First-principles data

crystal & space group & theory & result & lab value \\
\hline
SrCu2TiO4 & P-1 & HSE & calculated smallest direct gap 3.13 eV; calculated energy gap including spin-orbit interaction 2.79 eV; crystal density 4.80 g/cc; energy above the convex hull of competing phases 99 meV/atom & - \\
Ti$_2$Pt$_2$AlSb & I-42d, tetragonal & r²SCAN & calculated smallest direct gap 0.95 eV & - \\
BaCa2H5F & P-62m & HSE & calculated smallest direct gap 4.33 eV; calculated energy gap including spin-orbit interaction 4.18 eV & - \\
InGaN2 & Pmc21 & HSE & calculated smallest direct gap 1.59 eV & In0.5Ga0.5N (alloy, wurtzite, P63mc): band gap = 1.75 eV (film, 295 K, optical absorption) \\